Computed values

We ran DFT (PBEsol) on GeO2 in No. 72 and found that its lowest zone-center optical phonon frequency (negative if imaginary) is -89.86 cm⁻¹, its average high-frequency dielectric constant is 2.993 and its mean long-wavelength refractive index is 1.730. Measurements on GeO2 (P42/mnm) find an electronic permittivity of 4.4 (along c). Measurements on GeO2 (quartz, P3121) find a refractive index of 1.735.